Simulation summary

* K3AsS4 (I-43m): MN12-SX calculated minimum direct band gap 3.330 eV, hole conductivity effective mass (directional harmonic mean) 1.535 m_e
* N (C2/c), at 2 GPa: HSE06+D3 distance from N to its farthest first-shell neighbor 1.101 Å, relative volume variation -21.23 %
* ordered Cu2CdGeSe0.5S0.5Te3 (Cm, No. 8), ε_biax = -1.5% in the (001) plane: GGA-PBEsol E(ε) − E(0) 3.760 meV/atom, average in-plane stress (tensile positive) -1.468 GPa
* ordered VS0.5Se1.5 (Pmn2_1, No. 31), ε_biax = +3% in the (001) plane: r²SCAN+rVV10 cell volume per atom 21 Å³ per atom
* rhombohedral barium bismuth oxide, -2% [0001] uniaxial strain: AM05 calculated minimum direct band gap 1.282 eV
* silicon dioxide (SiO2) (P1, No. 1), -1% [100] uniaxial strain: HSE06 calculated minimum direct band gap 7.579 eV, E(ε) − E(0) 0.781 meV/atom, σ (uniaxial, tension positive) -1.150 GPa [measured: unstrained SiO2 (P42/mnm): optical gap = 8.75 eV (single crystal, 290 K, optical absorption threshold)]
* A15 V3Pt (Pm-3n, No. 223), ε_biax = -2% in the (001) plane: PET-OMat-S (machine-learned potential) E(ε) − E(0) 14.90 meV/atom, average in-plane stress (tensile positive) -8.936 GPa
* Li2MgY3S6 (C2/m, No. 12), +0.75% [001]/[010] shear strain: HSE06 DOS within ~0.4 eV of EF 0.207 states/eV per atom
* Sc2Fe3Ir (R-3m, No. 166), ++− spin pattern: GGA-PBEsol average nearest-neighbour interatomic distance 2.580 Å
* Ca2Cd3Cu2 (C2/m, No. 12), ε_biax = -0.8% in the (001) plane: GGA-PBEsol DOS within ~0.2 eV of EF 0.445 states/eV per atom, E(ε) − E(0) 0.682 meV/atom, average in-plane stress (tensile positive) -0.642 GPa
* Rb2CdGeTe4 (I-42m): PET-OMAD-S (machine-learned potential) formation enthalpy -0.6 eV per atom
* EuAu (Cmcm, No. 63), ε_biax = -1.6% in the (001) plane: PET-OMat-S (machine-learned potential) cell volume per atom 27 Å³ per atom